Q: What does AM05 give for cubic MoPt3 (Pm-3m) (biaxially strained by -1.5% in the (001) plane) (remark: doubtful)?
A: The volume is 14.7 Å^3/atom.

Task: estimate the DFT-PBEsol result for tetragonal ScIrSi3 (I4mm).
Answer: volume 16.1 Å^3/atom

Task: estimate the DFT-r2SCAN result for tetragonal Ag2CuSiO4 (I-4).
Answer: net magnetic moment μ 0.12 μB per atom

Q: What does DFT-PBEsol give for monoclinic In2HfBr2I4 (C2/m) (+3% equibiaxial strain in (100), other strain components zero)?
A: The effective mass of electrons is 0.99 m_e.

Task: estimate the DFT-r2SCAN result for orthorhombic In3BP4 (Amm2).
Answer: volume 21.9 Å^3/atom

Task: estimate the DFT-r2SCAN result for orthorhombic Zn4SeSTe2 (Ama2).
Answer: volume 24.6 Å^3/atom

Q: What does DFT-HSE06 give for tetragonal Ir4Mg3Si (I4/mmm) (constrained to the Ir4Zn3Si lattice)?
A: The compression modulus is 240 GPa.

Task: estimate the DFT-r2SCAN result for LuCu4 (I4/m).
Answer: density 10.04 g/cm3, average nearest-neighbor distance 2.488 Å, length of lattice vector a 5.944 Å, cell parameter along the c axis 4.018 Å and mean distance d_avg of the 12 nearest atoms from the Cu site 2.720 Å

Task: estimate the vdW-DF-cx result for Pt (Fm-3m).
Answer: electronic density of states near the Fermi level (within about 0.2 eV) 1.818 states/eV per atom, mean Fermi velocity ⟨vF⟩ 4.279 10⁵ m/s, isotropic shear modulus μ (Hill approximation) 68.71 GPa, modulus of elasticity (Hill average) 190.8 GPa, elastic stiffness c11 346.2 GPa and elastic stiffness c12 254.9 GPa
When Pt (Fm-3m) is measured, the shear modulus is 61 GPa (fcc), the Young's modulus is 170 GPa (fcc), the C11 is 346.7 GPa (fcc, 298 K) and the C12 is 254 GPa (extrapolated to 0 K).

Task: estimate the HSE06+D3(BJ) result for 2H-TaS2 (P63/mmc).
Answer: electronic density of states near the Fermi level (within about 0.2 eV) 0.611 states/eV per atom

Task: estimate the DFT-PBEsol result for monoclinic Mg4Hg4TeSSe6 (Cm).
Answer: volume 27.8 Å^3/atom

Q: What does DFT-PBEsol give for tetragonal Hf4Pd (I4/mmm)?
A: The electronic density of states near the Fermi level (within about 0.2 eV) is 1.039 states/eV per atom.

Q: What does DFT-PBEsol give for tetragonal Mg8Ag6AlGa (I4/mmm)?
A: The heat of formation is -0.19 eV/atom.

Task: estimate the DFT-HSE06 result for BeSe2 (Pa-3) (at 2 GPa).
Answer: calculated lowest direct band-gap energy E_dir 1.566 eV and ΔH relative to Pnnm -30.41 meV/atom

Task: estimate the DFT-HSE06 result for tetragonal MgHfPtZn (P42/mmc) (biaxially strained by +1.2% in the (001) plane).
Answer: volume 17.4 Å^3/atom

Task: estimate the DFT-PBEsol result for rhombohedral BaCoSe2O8 (R-3) (uud spin arrangement).
Answer: net magnetic moment μ 0.08 μB per atom

Task: estimate the DFT-HSE06 result for β-MoB (Cmcm) (-0.8% [010] uniaxial strain).
Answer: calculated energy gap 0.00 eV
Measurements on unstrained MoB (β, Cmcm) find a band gap of 0 eV (metallic, no gap).

Q: What does TASK give for trigonal Ag2InGaO4 (P-3m1)?
A: The calculated lowest direct band-gap energy E_dir is 2.331 eV.

Task: estimate the DFT-PBEsol result for orthorhombic SnPtS2Te2 (Imm2) (+2% [010] uniaxial strain).
Answer: electronic density of states near the Fermi level (within about 0.4 eV) 0.301 states/eV per atom, E_strain 1.164 meV/atom and longitudinal stress in uniaxial tension (+) or compression (−) 0.751 GPa

Q: What does SevenNet-l3i5 (machine-learned potential) give for monoclinic Nb2Ni2Zn3 (C2/m) (-1% [010] uniaxial strain)?
A: The volume is 14.4 Å^3/atom.

Q: What does DFT-HSE06 give for orthorhombic V4O9 (Pnma) (+1.5% [010] uniaxial strain)?
A: The net magnetic moment μ is 0.15 μB per atom.

Q: What does rVV10 give for monoclinic ZrHfSe2Te2 (P2/m) (-1.5% [100] uniaxial strain)?
A: The volume is 28.6 Å^3/atom.

Task: estimate the DFT-r2SCAN result for orthorhombic Mg2MnPN4 (Fmm2).
Answer: largest atomic spin magnetic moment 3.601 Bohr magnetons

Q: What does DFT (LDA) give for trigonal MgHg5S2Te4 (P3m1) (biaxially strained by -1.2% in the (0001) plane)?
A: The volume is 29.9 Å^3/atom.

Task: estimate the DFT-PBEsol result for rhombohedral In3Al4AsBi6 (R3m) (+1.6% [0001] uniaxial strain).
Answer: volume 33.4 Å^3/atom

Task: estimate the DFT-PBEsol result for trigonal NaFeAlH6 (P312) (biaxially strained by +1.5% in the (0001) plane).
Answer: volume 9.1 Å^3/atom

Q: What does DFT-PBEsol give for TiNi2Al (Fm-3m) (+0.8% biaxial strain in the (001) plane)?
A: The volume is 12.4 Å^3/atom.

Task: estimate the DFT-PBEsol result for tetragonal Ta4Rh (I4/m) (biaxially strained by +1.5% in the (001) plane).
Answer: electronic density of states near the Fermi level (within about 0.2 eV) 0.725 states/eV per atom, E_strain 6.700 meV/atom and direction-averaged in-plane stress σip (positive for tension) 4.322 GPa

Task: estimate the DFT-PBEsol result for Na2MgSnSSe3 (Cm).
Answer: volume 28.6 Å^3/atom

Q: What does SevenNet-l3i5 (machine-learned potential) give for ScGa2Al2 (I4/mmm)?
A: The volume is 18.1 Å^3/atom.

Task: estimate the rVV10 result for triclinic C17H10N5O8Se4 (P-1) (constrained to the C17H10N5O8S4 lattice) (remark: doubtful).
Answer: effective mass of electrons 4.53 m_e

Task: estimate the DFT-PBEsol result for Mg3PtGa3Ge2 (P-62m).
Answer: heat of formation -0.39 eV/atom